Computed values

Calculations on LuYAl2O6 (lutetium yttrium aluminum oxide) in Imm2, no. 44 with MACE-MPA-0+D3(BJ) (machine-learned potential) yield a bulk modulus of 188 GPa.
Calculations on NaAgCl2 (sodium silver chloride) in P4/mmm, no. 123 (+0.8% biaxial strain parallel to (110)) with PBE yield an energy relative to the unstrained cell of 0.479 meV/atom and a mean in-plane stress, positive in tension of 0.411 GPa.
Calculations on Ge3Si8C in Cm, no. 8 (-4.5% strain applied along the [100] axis) with SCAN yield a density of states within about 0.4 eV of the Fermi level of 0.069 states/eV per atom.
With PBEsol, we obtain for AlB2-type niobium diboride in P6/mmm, no. 191 a volume of 9 Å³ per atom.
With HSEsol, we obtain for Ga7AlP2As6 in R3 a calculated band gap of 0.2 eV.
Calculations on Bi2TiAlO6 in Fm-3m with PBEsol yield a volume of 11 Å³ per atom.
With LDA, we obtain for ilmenite-type magnesium metagermanate (-0.75% strain applied along the [11-20] axis) a calculated smallest direct gap of 4.388 eV. Measurements on unstrained MgGeO3 (Pbca) find an optical gap of 5.68 eV (polycrystal, 295 K, diffuse reflectance).
Calculations on Ge2N2O in Cmc21, no. 36 (+2% strain applied along the [010] axis) with PBEsol yield an energy relative to the unstrained cell of 2.023 meV/atom and a uniaxial stress, positive in tension of 2.557 GPa.
Calculations on MnN in I-4m2 (+1.5% biaxial strain in the (001) plane) with PBE yield a volume of 10 Å³ per atom.
Calculations on Mg4Zn3O7 in R-3m (+2.4% biaxial strain in the (0001) plane, other dimensions held) with r2SCAN yield an electron effective mass of 0.36 electron masses.
Calculations on aktashite (Cu6Hg3As4S12) (-2% strain applied along the [0001] axis) with PET-MAD-S 1.6+D3(BJ) (machine-learned potential) yield a volume of 20 Å³ per atom. Experimentally, unstrained Cu6Hg3As4S12 (R3) has a volume of 20.31 Å³/atom (diffraction).
With PBEsol, we obtain for PtPdSe3S in P21, no. 4 (remark: doubtful: it includes the strain energy of another functional's geometry) a formation energy of -0.3 eV per atom.
Calculations on rock-salt gallium nitride in Fm-3m, no. 225 with PBE yield a volume of 10 Å³ per atom. In the lab, GaN (P63mc) shows a volume of 11.52 Å³/atom (diffraction).
Calculations on TaNbO5 (tantalum niobium oxide) in I4mm, no. 107 with SevenNet-l3i5 (machine-learned potential) yield a volume of 19 Å³ per atom.
With rSCAN, we obtain for CuSnO3 in C2/m a magnetic moment of 0.2 μB per atom.
With PBE+D3(BJ), we obtain for 1T-tin disulfide (-2.4% biaxial strain parallel to (0001)) a lowest optical phonon at the zone centre (negative if imaginary) of 205.8 cm⁻¹ and a mean electronic relative permittivity of 7.806. When unstrained SnS2 (P-3m1) is measured, the electronic permittivity is 7.6 (in the basal plane).